DFT results

1. N3SO2F (space group Cc): HSE06+D3(BJ) theoretical minimum direct band gap 6.367 eV
2. hexagonal RbBrF2 (space group P63/mmc, #194), (0001) plane strained biaxially by +2%: HISS theoretical minimum direct band gap 5.604 eV, elastic strain energy 1.217 meV/atom, mean in-plane normal stress in the tension-positive convention 0.349 GPa
3. trigonal Al2CF2 (space group P-3m1, #164): optB88-vdW theoretical minimum direct band gap 1.130 eV
4. orthorhombic NaIO3 (space group Pmn21, #31): evGW0@r²SCAN theoretical minimum direct band gap 3.820 eV, median ħω of optical transitions 7.941 eV
5. antifluorite K2Te: MN12-SX theoretical minimum direct band gap 2.257 eV
6. tetragonal CuGaS2 (space group P-4m2, #115), constrained to the CuGaSe2 lattice: DFT-HSE06 theoretical minimum direct band gap 1.119 eV; vs experiment: unstrained CuGaS2 (chalcopyrite, I-42d): band gap = 2.4 eV
7. monoclinic CaTl2Cl4 (space group C2/m, #12): DFT-HSE06 theoretical minimum direct band gap 4.693 eV
8. orthorhombic Li2PbSSe2 (space group Cmc21, #36): DFT-PBEsol theoretical minimum direct band gap 0.959 eV
9. rhombohedral MgSc2O4 (space group R3m, #160), constrained to the MgGa2O4 lattice: mBJ theoretical minimum direct band gap 5.597 eV
10. sphalerite-type CdTe, ε_[111] = +0.5%, uniaxial: DFT-HSE06 theoretical minimum direct band gap 1.510 eV; vs experiment: unstrained CdTe (zincblende, F-43m): band gap = 1.56 eV (300 K)
11. rhombohedral ZnIn2SiO6 (space group R-3, #148): DFT-HSE06 theoretical minimum direct band gap 3.514 eV
12. Cu2Te (space group P63/mmc): HSEsol theoretical minimum direct band gap 0.224 eV
13. monoclinic ordered Sc0.25In0.25Al0.5N (space group P2/m, #10): DFT-HSE06 theoretical minimum direct band gap 3.207 eV
14. alpha-HgS, ε_[0001] = +0.75%, uniaxial: DD-r²SCANH theoretical minimum direct band gap 2.396 eV; vs experiment: unstrained HgS (α (cinnabar, hexagonal), P3121): band gap = 2.0 eV
15. tetragonal CsMg4As3 (space group P4/mmm, #123): DFT-HSE06 theoretical minimum direct band gap 1.954 eV
16. Sr2GaNbO6 (space group I4/m): DFT-HSE06 theoretical minimum direct band gap 5.048 eV; vs experiment: band gap = 3.8 eV (powder, diffuse reflectance)